At the HSE level, ordered InP0.25As0.75 (space group P-4m2, No. 115) shows a calculated minimum direct band gap of 0.625 eV.
According to HSE, Tl3H2F (space group I4/mmm, No. 139) (remark: doubtful: it relaxed to a cell whose proportions differ from the given one's by over 8%) has a calculated minimum direct band gap of 1.390 eV and a hole conductivity effective mass (directional harmonic mean) of 0.448 m₀.
According to DFT-LDA, SrTe (space group P6_3/mmc, No. 194) has a calculated minimum direct band gap of 1.973 eV. In experiments on SrTe (Fm-3m), the smallest direct gap is 3.6 eV (optical spectroscopy).
At the HSE level, Sr2BeN2 (space group I4/mmm) shows a calculated minimum direct band gap of 1.843 eV.